Simulation summary

At the DD-RSH-CAM level, hexagonal W2MoSe6 in P-6m2, no. 187 (2 GPa) shows a theoretical VBM–CBM gap of 1.34 eV. At the HSE06+D3 level, Xe in P63/mmc shows a theoretical VBM–CBM gap of 7.38 eV. Experimentally, Xe (Fm-3m) has a band gap of 9.3 eV (exciton series limit in absorption and reflection). According to evGW@r²SCAN, cubic Cs2LiScCl6 in Fm-3m, no. 225 has a theoretical VBM–CBM gap of 8.54 eV. According to DFT-PBEsol, tetragonal MnCu4Al5 in P4/mmm, no. 123 (biaxially strained by -1.5% in the (100) plane) has a theoretical VBM–CBM gap of 0.00 eV. At the rVV10 level, cubic Ne (neon) in Im-3m, no. 229 shows a theoretical VBM–CBM gap of 11.74 eV. Experimentally, Ne (solid, Fm-3m) has a band gap of 21.42 eV (exciton absorption spectrum). At the DFT-HSE06 level, monoclinic VHf2SeS5 in Cm, no. 8 (1 GPa) (remark: doubtful) shows a theoretical VBM–CBM gap of 0.52 eV. According to DFT-PBEsol, orthorhombic Sr2CaMgCl8 in Immm, no. 71 has a theoretical VBM–CBM gap of 4.66 eV. At the r²SCAN+rVV10 level, tetragonal WCo3CuAl3 in P4mm, no. 99 shows a theoretical VBM–CBM gap of 0.00 eV. At the DFT-HSE06 level, Ga6As5Sb in P3m1 (on the lattice of Al6As5Sb) shows a theoretical VBM–CBM gap of 0.44 eV. According to TM, cubic SnSe (tin(II) selenide) in F-43m, no. 216 has a theoretical VBM–CBM gap of 0.00 eV. In the lab, SnSe (orthorhombic, Pnma) shows a band gap of 0.9 eV. According to DFT-HSE06, orthorhombic Ga4AlP3Sb2 in Imm2, no. 44 has a theoretical VBM–CBM gap of 1.19 eV. At the vdW-DF-cx level, Ba7ScBi2O2 in I4/mmm (on the lattice of Ba7GaBi2O2) shows a theoretical VBM–CBM gap of 0.00 eV. At the DFT (LDA) level, monoclinic Au2AgSn6 in C2/m, no. 12 shows a theoretical VBM–CBM gap of 0.00 eV. At the TASK level, C2H10N2O5 in P21212 (at 4 GPa) shows a theoretical VBM–CBM gap of 4.13 eV. According to DFT-HSE06, orthorhombic BaCaAl4Se4Te4 in C222, no. 21 has a theoretical VBM–CBM gap of 2.85 eV. At the DFT (LDA) level, chalcopyrite CuGaS2 in I-42d (-2.4% biaxial strain in the (110) plane) shows a theoretical VBM–CBM gap of 1.21 eV. Experimentally, unstrained CuGaS2 (I-42d) has a band gap of 2.43 eV. At the DFT-HSE06 level, Ga3Sc4BN8 in P3m1 shows a theoretical VBM–CBM gap of 2.96 eV. According to B3LYP, monoclinic ScSb3Se4Te2 in Cm, no. 8 has a theoretical VBM–CBM gap of 1.19 eV. At the HSE12 level, rhombohedral Li2PdBr6 in R-3, no. 148 shows a theoretical VBM–CBM gap of 2.05 eV. According to TPSSh, trigonal YSc4GaN6 in P3m1, no. 156 (with the lattice vectors of YSc4InN6) has a theoretical VBM–CBM gap of 1.02 eV. According to DFT-HSE06, tetragonal Sn3Ge3Se5Te in P4mm, no. 99 has a theoretical VBM–CBM gap of 0.42 eV. At the DFT-PBEsol level, orthorhombic Co3Ir3Al5Ge in Cmm2, no. 35 shows a theoretical VBM–CBM gap of 0.00 eV. According to r²SCAN+D3(BJ), orthorhombic AlGaS2Se in Cmc21, no. 36 has a theoretical VBM–CBM gap of 2.63 eV. According to DFT-HSE06, cubic Ba2CaUO6 in Fm-3m, no. 225 has a theoretical VBM–CBM gap of 4.23 eV.